{"compound": "AlGa₃P₃Sb", "space_group": "Pmm2, orthorhombic", "system": "neutral P-on-Sb antisite (P_Sb), 32-atom cell", "method": "r2SCAN", "calculated largest energy gap near the Fermi level [eV]": 1.070, "calculated E_gap (HOMO-LUMO) [eV]": 1.070}
{"compound": "Mo₄Se₅Te₃", "space_group": "P1, triclinic", "system": "substitutional P on the Te site (P_Te) (site 1 of 3), 1 in 6", "method": "r2SCAN+D3(BJ)-ATM", "calculated largest energy gap near the Fermi level [eV]": 0.412, "calculated E_gap (HOMO-LUMO) [eV]": 0.000}
{"compound": "hexagonal Ga2S3", "space_group": "P61", "system": "B substituting for Ga (site 2 of 2), 1 in 12", "method": "B3LYP", "calculated largest energy gap near the Fermi level [eV]": 3.027, "calculated E_gap (HOMO-LUMO) [eV]": 3.027, "observed": "undoped Ga2S3 (Cc): band gap 3.2 eV"}
{"compound": "CdPb₅Se₃Te₃", "space_group": "P1, triclinic", "system": "neutral Pb monovacancy (V_Pb) (next to 5 Se and 1 Te), 24-atom cell", "method": "HSE06", "calculated largest energy gap near the Fermi level [eV]": 1.183, "calculated E_gap (HOMO-LUMO) [eV]": 0.000}
{"compound": "In₂MgSe₄", "space_group": "I-4, tetragonal", "system": "substitutional Hg on the In site (Hg_In) (site 1 of 2), 1 in 10", "method": "HSE06", "calculated largest energy gap near the Fermi level [eV]": 1.905, "calculated E_gap (HOMO-LUMO) [eV]": 0.000, "net spin magnetisation per cell [μ_B]": 1, "maximum local spin moment [μ_B]": 0.127}
{"compound": "AsNbO₄", "space_group": "P2₁, monoclinic", "system": "neutral As self-interstitial (Asᵢ), 24-atom cell", "method": "r2SCAN+rVV10", "calculated largest energy gap near the Fermi level [eV]": 1.103, "calculated E_gap (HOMO-LUMO) [eV]": 1.103}
{"compound": "fergusonite NbYO₄", "space_group": "C2/c, monoclinic", "system": "substitutional Se on the Nb site (Se_Nb), 1 in 4", "method": "HSE06", "calculated largest energy gap near the Fermi level [eV]": 2.124, "calculated E_gap (HOMO-LUMO) [eV]": 2.124, "net spin magnetisation per cell [μ_B]": 1, "maximum local spin moment [μ_B]": 0.271, "observed": "undoped NbYO4 (C2/c): optical gap 4.3 eV (luminescence excitation spectrum)"}
{"compound": "SnGeBi2Te5", "space_group": "R3m", "system": "S substituting for Te (next to 6 Bi), 1 in 20", "method": "HISS", "calculated largest energy gap near the Fermi level [eV]": 0.327, "calculated E_gap (HOMO-LUMO) [eV]": 0.327}
{"compound": "SrVP2O8", "space_group": "C2/m", "method": "HISS", "remark": "doubtful", "calculated largest energy gap near the Fermi level [eV]": 4.001}
{"compound": "TiZr₂GeO₈", "space_group": "P2, monoclinic", "method": "RS-DDH", "calculated largest energy gap near the Fermi level [eV]": 5.228, "calculated E_gap (HOMO-LUMO) [eV]": 5.228}
{"compound": "HfGeSi₂O₈", "space_group": "Immm, orthorhombic", "method": "GW (G0W0 from r2SCAN)", "calculated largest energy gap near the Fermi level [eV]": 5.000, "calculated E_gap (HOMO-LUMO) [eV]": 5.000}
{"compound": "SiSbSe3", "system": "sheet", "method": "HSE06", "calculated largest energy gap near the Fermi level [eV]": 1.744, "calculated E_gap (HOMO-LUMO) [eV]": 1.744}
{"compound": "MgSiO3 post-perovskite", "space_group": "Cmcm", "system": "B substituting for Si, 1 in 12", "method": "r2SCAN", "calculated largest energy gap near the Fermi level [eV]": 5.131, "calculated E_gap (HOMO-LUMO) [eV]": 0.479, "observed": "undoped MgSiO3 (enstatite, Pbca): band gap 8.8 eV (300 K, normal-incidence specular reflectance)"}
{"compound": "Nb₃KO₈", "space_group": "Cmcm, orthorhombic", "method": "DSH", "calculated largest energy gap near the Fermi level [eV]": 5.735, "calculated E_gap (HOMO-LUMO) [eV]": 5.735, "observed": "optical gap 3.06 eV (solid-state synthesis, photocatalyst powder)"}
{"compound": "CdZn3S4", "space_group": "P-4m2", "method": "r2SCAN0", "calculated largest energy gap near the Fermi level [eV]": 3.919, "calculated E_gap (HOMO-LUMO) [eV]": 3.919, "observed": "Cd0.25Zn0.75S (alloy, P63mc): band gap 3.2 eV (film, optical absorption)"}
{"compound": "ilmenite-type VCuO₃", "space_group": "R-3, rhombohedral", "method": "DD-RSH-CAM", "calculated largest energy gap near the Fermi level [eV]": 1.724, "calculated E_gap (HOMO-LUMO) [eV]": 1.724}